Computed values

| formula | space group | system | theory | average volume per atom [Å³ per atom] | expt. |
|---|---|---|---|---|---|
| willemite-II Si3N4 | - | +1% biaxial strain in the (001) plane | PET-OMAD-S+D3(BJ) (machine-learned potential) | 9.6 | unstrained Si3N4 (P63/m): volume = 10.42 Å³/atom (diffraction) |
| LiNbO3-type MnSnO3 | - | - | rigid-ion Morse (force field) | 11.8 | MnSnO3 (R-3): volume = 12.02 Å³/atom (diffraction) |
| Zr3Ag | Pm-3m | -0.5% biaxial strain in the (001) plane | r²SCAN | 21.2 | unstrained Zr3Ag (P4/mmm): volume = 20.78 Å³/atom (diffraction) |
| Nb | Im-3m | - | r²SCAN | 17.9 | volume = 18.56 Å³/atom (diffraction) |